{"formula": "La4FeSb2S10", "sg": "#57", "xc": "revPBE+D3", "heat of formation [eV/atom]": -1.56}
{"formula": "B2 ScAu", "xc": "SCAN", "heat of formation [eV/atom]": -1.07, "observed": "formation enthalpy = -152 kJ/mol, or -0.789 eV/atom"}
{"formula": "M-type hexaferrite BaFe12O19", "xc": "r²SCANh", "heat of formation [eV/atom]": -1.93}
{"formula": "SiI4", "sg": "Pa-3", "xc": "r²SCAN+D3", "heat of formation [eV/atom]": -0.41, "observed": "formation enthalpy = -189.5 kJ/mol (298 K)"}
{"formula": "barium copper sulfur fluoride (BaCuSF)", "sg": "#129", "xc": "rev-vdW-DF2", "heat of formation [eV/atom]": -2.17}
{"formula": "Re2O7", "sg": "P212121", "xc": "vdW-DF3-opt2", "heat of formation [eV/atom]": -1.64, "observed": "formation enthalpy = -1240.1 kJ/mol (298 K)"}
{"formula": "CdCl2-type CoCl2", "sg": "R-3m", "xc": "r²SCANh", "heat of formation [eV/atom]": -1.24, "observed": "formation enthalpy = -312.5 kJ/mol (hexagonal, 298 K)"}
{"formula": "corundum-type titanium(III) oxide", "sg": "#167", "xc": "PBE+D3", "heat of formation [eV/atom]": -2.93, "observed": "formation enthalpy = -1521 kJ/mol (trigonal, 298 K)"}
{"formula": "zabuyelite (lithium carbonate)", "sg": "#15", "xc": "RPBE", "heat of formation [eV/atom]": -1.81, "observed": "formation enthalpy = -1215.9 kJ/mol (298 K)"}
{"formula": "gadolinium monosilicide (GdSi)", "sg": "#62", "xc": "B3LYP", "heat of formation [eV/atom]": -0.71}
{"formula": "CeCu2Si2 (cerium copper silicide)", "sg": "#139", "xc": "AM05", "heat of formation [eV/atom]": -0.62}
{"formula": "intermetallic YAu3", "sg": "#59", "xc": "HSE06, corrected for spin-orbit coupling", "heat of formation [eV/atom]": -0.72}